Simulation summary

| Compound | Space group | System | Theory | Calculated smallest direct gap [eV] | observed |
|---|---|---|---|---|---|
| ScAl$_{2}$N$_{3}$ | I$\bar{4}$m2 | +2% strain along [001], no Poisson relaxation | DFT-LDA | 2.309 | - |
| AuCuSc$_{2}$Te$_{4}$ | I$\bar{4}$2m | at the lattice parameters of AuCuIn$_{2}$Te$_{4}$ | HISS | 1.891 | - |
| ZrOTe | P4/nmm | - | SOGGA11-X | 3.262 | - |
| GaAsSe$_{4}$ | P$\bar{4}$2c | - | TPSSh | 1.986 | - |
| zircon-type LuVO$_{4}$ | - | +1.2% axial strain in the [001] direction | DD-r2SCANH | 5.404 | unstrained LuVO4 (I41/amd): band gap 3.79 eV (normal-incidence reflectance maximum) |
| MgCdI2 | P63/mmc | - | DD-r2SCANH | 2.905 | - |
| CsMg4Sb3 | P4/mmm | - | HSE06 hybrid DFT | 1.558 | - |
| Cs$_{2}$KCl$_{3}$ | P$\bar{3}$m1 | - | evGW@r2SCAN | 8.558 | - |
| rhombohedral WS$_{2}$ | - | under an applied pressure of 1.5 GPa | HSE06+D3(BJ) | 2.569 | WS2 (3R, R3m) at ambient pressure: smallest direct gap 2.06 eV (77 K, A exciton transition energy, exciton binding not added) |
| BaAl$_{2}$O$_{4}$ | C2 | -1.2% axial strain in the [001] direction | HISS | 6.764 | unstrained BaAl2O4 (P63): band gap 5.8 eV (approximate) |
| NaO | P6$_{3}$/mmc | - | HSE06 hybrid DFT | 3.899 | - |
| CsLiCd$_{3}$O$_{4}$ | Cm | - | HSE06 hybrid DFT | 2.257 | - |